Computed values

Crystal	Symmetry	System	Theory	Volume per atom [Å³ per atom]	measured
Ra2LaOsO6	Fm-3m	-	r2SCAN meta-GGA	16.4	-
Cu8Ge	I4/mmm	at 20 GPa	r2SCAN meta-GGA	10.7	-
IrAl5	P4/mmm	-	DFT-LDA	15.1	-
C12H4I4Se2S4	P-1	at 2 GPa	BEEF-vdW	17.3	-
Mg2BeZn2Te5	I-4m2	uniaxially strained by -0.8% along [110]	MS0	29.1	-
Ga6BAs7	R3m	-	MACE-MPA-0 (machine-learned potential)	22.3	-
AsOF	P21	starting from the P1 structure	rev-vdW-DF2	16.5	-
Cs2Ca2PAs	P21/m	-	MACE-MPA-0 (machine-learned potential)	35.4	-
Sr2Mg2SiGe	P21/m	-	DFT (PBEsol)	25.4	-
ZnGeN2	R3m	-	PET-OMAD-S (machine-learned potential)	11.5	ZnGeN2 (Pna21): volume = 11.40 Å³/atom (diffraction)
rock-salt InN	Fm-3m	-0.8% biaxial strain in the (001) plane	DFT (PBEsol)	12.5	unstrained InN (P63mc): volume = 15.39 Å³/atom (diffraction)
Ga4N2AsSb	P-4m2	-	r2SCAN meta-GGA	17.7	-
C6H8Cl4Hg2N2	P-1	-	PET-MAD-S 1.6+D3(BJ) (machine-learned potential)	13.8	volume = 13.95 Å³/atom (100 K, diffraction)
cubic perovskite BaNbO3	-	under biaxial strain of +2% in the (110) plane	DFT (PBEsol)	13.8	unstrained BaNbO3 (Pm-3m): volume = 13.18 Å³/atom (diffraction)
Au2AgSn4	R-3m	at 1.5 GPa	DFT (PBEsol)	23.0	-
CBrN	P4/nmm	at 0.5 GPa	r2SCAN+D3(BJ)	21.3	-
Ru9Al	P-6m2	under biaxial strain of -1% in the (11-20) plane	GFN1-xTB (tight binding)	13.7	-
C16H22O8	P-1	at 1 GPa	PET-OMat-S+D3(BJ) (machine-learned potential)	8.6	C16H22O8 (P-1) at ambient pressure: volume = 9.77 Å³/atom (293 K, diffraction)
SnGe3	P-4m2	-	mBEEF	26.1	-
GaIn2B2P4N	Imm2	-	r2SCAN meta-GGA	16.3	-
Zr3Se	Cmcm	-	DFT (PBEsol)	20.1	-
lanthanum cobalt oxide (LaCoO3)	Imma	-	r2SCAN meta-GGA	11.4	LaCoO3 (Pm-3m): volume = 11.15 Å³/atom (diffraction)
Y3Ni2AuAl3	P-62m	-	DFT (PBEsol)	18.6	-
AgInTeSe	Cc	P1 order with 67% unlike pairs	HSE06 hybrid DFT	31.1	-
chalcopyrite silver indium telluride	-	-	DFT (PBEsol)	33.0	volume = 33.02 Å³/atom (diffraction)
Y2Sc2InN5	Imm2	-	AM05	12.8	-
Zr4CuZnGa2	R-3m	-	PET-OMat-S (machine-learned potential)	18.5	-
MnP-type ZrTe	Pnma	-	r2SCAN meta-GGA	24.8	volume = 24.20 Å³/atom (293 K, diffraction)
La6InSe8	Fm-3m	-	HSE06 hybrid DFT	29.9	-
SbGaO2S	P4mm	-	MS1	15.7	-
Ba2InBiO6	Fm-3m	-	PET-OMat-S+D3(BJ) (machine-learned potential)	15.6	-
Ir3Al	I4/mcm	-	SG4	13.9	-